crystal, space group, theory, remark, result, measured
NaMn2SbTe, P3m1, r2SCAN+rVV10, -, density 4.80 g/cm³; energy above competing phases 54 meV/atom; cohesive energy 3.18 eV/atom, -
Ag2CdO4, Pbcm, r2SCAN meta-GGA, -, net magnetic moment 0.00 μB/atom, -
Fe2GaMoO6, R3, r2SCAN+U, -, magnetisation 0.33 T; lead of parallel spins over the best other order -185 meV per magnetic atom, -
BaI6, P4/mcc, DFT (PBE), -, volume 64.8 Å³/atom, -
InPaO4, I41/a, r2SCAN meta-GGA, -, density 8.84 g/cm³; cohesive energy 6.36 eV/atom, -
Zr8H9, F-43m, r2SCAN meta-GGA, -, density 5.68 g/cm³; energy above competing phases 75 meV/atom; cohesive energy 4.35 eV/atom; states at Fermi level 0.60 per eV per atom, -
SiO2, P61, r2SCAN meta-GGA, -, net magnetic moment 0.00 μB/atom, -
Cs2Sn2O3, I213, DD-r2SCANH with spin-orbit coupling, -, computed band gap 2.81 eV, -
SrTaO2N, P-1, HSE06 hybrid DFT, -, formation energy -2.42 eV/atom, -
Cs4Rb2Se3, P42/mnm, DFT (PBE), -, net magnetic moment 0.00 μB/atom, -
Li6NH3, R-3, DFT (PBE), -, net magnetic moment 0.00 μB/atom, -
MgCoO2, P4/mmm, r2SCAN+U, -, net magnetic moment 0.00 μB/atom, -
Ba2ZnCl6, P21/c, r2SCAN+rVV10, -, volume 27.0 Å³/atom, -
δ′-NbN, P63/mmc, anisotropic Eliashberg theory in PBEsol, -, superconducting temperature by anisotropic Eliashberg theory 0.0 K, NbN (phase not stated): superconducting temperature = 16 K (approximate)
CaNi3In2, P6/mmm, r2SCAN meta-GGA, -, volume 17.4 Å³/atom, -
LiBiS2, I41/amd, HSE06 hybrid DFT, -, volume 21.5 Å³/atom, -
CaB2O4, P21, r2SCAN meta-GGA, -, volume 9.0 Å³/atom, CaB2O4 (Pccn): volume = 10.35 Å³/atom (diffraction)
Cs3Sn3SiCl13, R3, HSEsol, -, computed least direct gap 4.53 eV; computed band gap with spin-orbit coupling 4.40 eV; density 2.71 g/cm³; energy above competing phases 39 meV/atom, -
BiTeBr, P21/m, r2SCAN+D4, -, net magnetic moment 0.00 μB/atom, -
Gd2AlSi2, Immm, r2SCAN meta-GGA, the magnetic order is undecided, largest atomic moment 7.15 μB; magnetisation 1.64 T; size of the spin polarisation at Fermi level 42 %; lead of parallel spins over the best other order 3 meV per magnetic atom, -
Ruddlesden–Popper LiLaTiO4, -, r2SCAN meta-GGA, -, formation energy -3.31 eV/atom, -
C14 MgIr2, -, r2SCAN meta-GGA, -, net magnetic moment 0.00 μB/atom, -
LiPd2F6, C2/c, r2SCAN meta-GGA, -, density 5.12 g/cm³; energy above competing phases 15 meV/atom; cohesive energy 3.51 eV/atom, -
NH4F-III, -, "derived from diffusion Monte Carlo on cohesion (with LDA's fixed nodes, against r2SCAN+rVV10)", -, lowering of the cohesive energy by diffusion Monte Carlo 0.03 eV per atom, -
NaCu5S6, R-3m, r2SCAN meta-GGA, -, net magnetic moment 0.00 μB/atom, -
La2FeO2S2, Ibam, r2SCAN meta-GGA, -, density 5.20 g/cm³; energy above competing phases 5 meV/atom; cohesive energy 6.07 eV/atom, -
Ag4BiTa3O12, R-3, DFT (PBE), -, formation energy -1.58 eV/atom, -
TmAgSn2Te4, Cmmm, HSEsol, 4f levels left out, computed band gap 0.36 eV, -
BaSr3SbI5, P2/m, r2SCAN+rVV10, -, formation energy -1.82 eV/atom, -
LiGdCu2Sb2, P-3m1, r2SCAN meta-GGA, the magnetic order is undecided, largest atomic moment 7.07 μB; magnetisation 0.69 T; size of the spin polarisation at Fermi level 60 %; lead of parallel spins over the best other order 3 meV per magnetic atom, -
Cd2VO3(PO4), Cm, B3LYP, -, formation energy -2.14 eV/atom, -
Cs3GdI6, R-3, DFT (PBE), -, net magnetic moment 0.70 μB/atom, -